First-principles data

crystal & symmetry & case & theory & bulk modulus [GPa] & observed \\
\hline
ZnCdTi2O6 & #146 & (1,1) superlattice & MACE-MPA-0+D3(BJ) (machine-learned potential) & 162 & - \\
purple gold (AuAl$_{2}$) & - & - & WC & 108 & - \\
CsScCdS$_{3}$ & Cmcm & - & PET-OMat-S (machine-learned potential) & 27 & - \\
Zn$_{2}$CrWN$_{4}$ & P3m1 & m/n superlattice, m = 1, n = 1 & PET-OMat-S (machine-learned potential) & 208 & - \\
ZnCdC$_{2}$N$_{4}$ & R$\bar{3}$m & m/n superlattice, m = 1, n = 1 & PET-MAD-S 1.6 (machine-learned potential) & 107 & - \\
InAu2Bi & Amm2 & - & PET-OMAD-S (machine-learned potential) & 82 & - \\
3R-niobium disulphide & - & - & HSE06+D3(BJ) & 64 & bulk modulus = 57 GPa (3-layer polytype, powder X-ray diffraction in a diamond anvil cell to 14 GPa) \\
hexagonal tantalum diboride & - & - & DFT-HSE06 & 324 & bulk modulus = 336.3 GPa (AlB2-type hexagonal, powder, equation of state from high-pressure X-ray diffraction) \\